Q: What does r2SCAN+D3(BJ) give for CaSnZn2O4 [Imm2, #44] (remark: doubtful: it includes the strain energy of another functional's geometry)?
A: The heat of formation is -1.71 eV/atom.

Task: estimate the r2SCAN+D3(BJ) result for 6R-TaS2 (-0.8% uniaxial strain parallel to [1-100]).
Answer: volume 19.1 Å³ per atom
Experiment gives unstrained TaS2 (Fmm2) a volume of 35.06 Å³/atom (diffraction).

Q: What does DFT (PBEsol) give for BeCu2GeSe4 [Ama2]?
A: The volume is 20.3 Å³ per atom.

Q: What does PBEsol+DMFT give for MnFe6 [C2/m] (+1% uniaxial strain along [010]) (remark: not the ground state)?
A: The largest persistent d-electron local moment in the paramagnet is 0.655 μ_B, the largest instantaneous d-electron local moment is 2.147 μ_B and the quasiparticle mass enhancement is 1.893.

Q: What does hybrid DFT (HSE06) give for SrFeRuO6 [P-31m, #162] (remark: doubtful: the run may have ended in a false, metastable or unconverged electronic or spin state)?
A: The theoretical energy gap is 0.00 eV.

Task: estimate the r2SCAN+D4 result for 27H-SiC [P3m1, #156] (+0.5% uniaxial strain parallel to [11-20]).
Answer: strain energy 0.398 meV atom⁻¹ and applied uniaxial stress (σ > 0 for tension) 2.477 GPa

Task: estimate the DFT (r2SCAN) result for SrZnSSe [R3m].
Answer: theoretical energy gap 2.27 eV

Task: estimate the WC result for L10 NiPt (-1.2% equibiaxial strain in (100)).
Answer: theoretical energy gap 0.00 eV
In experiments on unstrained Pt0.5Ni0.5 (alloy, disordered fcc, Fm-3m), the band gap is 0 eV (a metal, no gap).

Q: What does hybrid DFT (HSE06) give for SrLa2TiO6 [R-3] (on the lattice of SrLa2SnO6)?
A: The theoretical smallest direct gap is 4.761 eV, the VRH shear modulus G is 50.13 GPa, the Hill-averaged Young's modulus is 123.8 GPa, the single-crystal elastic constant C11 is 178.3 GPa, the single-crystal elastic constant C12 is 59.15 GPa and the single-crystal elastic constant C13 is 18.34 GPa.

Q: What does HSE06+BSE give for Cl [C2/m, #12]?
A: The E_B of the lowest-lying direct exciton is 3.329 eV and the energy of the lowest optically active exciton is 3.177 eV.

Q: What does hybrid DFT (HSE06) give for NaCu2VS4 [P-42m, #111] (+2.4% uniaxial strain parallel to [110])?
A: The average transverse strain is -0.636 %.

Task: estimate the TPSS result for trirutile-type MgTa2O6.
Answer: volume 11.6 Å³ per atom
In the lab, it shows a volume of 11.38 Å³/atom (diffraction).

Q: What does hybrid DFT (HSE06) give for La6Zn4CdSi [Cmmm, #65]?
A: The heat of formation is -0.40 eV/atom.

Q: What does MACE-MPA-0 (machine-learned potential) give for Ti2Nb2WRu3 [P4mm, #99] (P4mm chemical order, 33% hetero-pairs)?
A: The volume is 15.6 Å³ per atom.

Task: estimate the DFT (PBEsol) result for PdPt4Ni3 [I4/mmm] (+0.5% biaxial strain in the (110) plane).
Answer: theoretical energy gap 0.00 eV

Task: estimate the OFR2 result for RuCu3Al5 [I-4m2] (+1.2% uniaxial strain along [100]).
Answer: density of states within about 0.2 eV of the Fermi energy 0.473 states/eV per atom

Task: estimate the DFT (PBEsol) result for UNi4Al [F-43m, #216] (+2% equibiaxial strain in (001)).
Answer: lowest zone-centre optic mode frequency (negative when imaginary) -52.79 cm^-1

Q: What does hybrid DFT (HSE06) give for cubic double perovskite Sr2AlTaO6 (remark: doubtful: two programs disagree under PBEsol)?
A: The imaginary part of the refractive index at 193 nm is 0.488.

Task: estimate the PBEsol+DMFT result for Zr2V2CN3 [Cmmm].
Answer: largest persistent d-electron local moment in the paramagnet 0.546 μ_B, largest instantaneous d-electron local moment 1.846 μ_B and quasiparticle mass enhancement 1.646

Q: What does DFT-LDA give for NiSnBiSb [Pm]?
A: The density of states within about 0.2 eV of the Fermi energy is 0.555 states/eV per atom.

Q: What does MACE-MPA-0 (machine-learned potential) give for CaSbAsO6 [P312, #149]?
A: The volume is 12.9 Å³ per atom.

Q: What does HSE06+D3(BJ) give for SnS2 [P-6m2, #187]?
A: The theoretical energy gap is 1.29 eV.
Measurements on SnS2 (hexagonal, P-3m1) find a band gap of 2.3 eV.

Q: What does DFT (r2SCAN) give for Co3Ir2Si5 [C2/m, #12] (+1.6% axial strain along [100] at fixed cross-section)?
A: The theoretical energy gap is 0.00 eV.

Q: What does DFT (r2SCAN) give for Zr2TiCo2Si3 [Cmc2_1, #36]?
A: The volume is 14.8 Å³ per atom.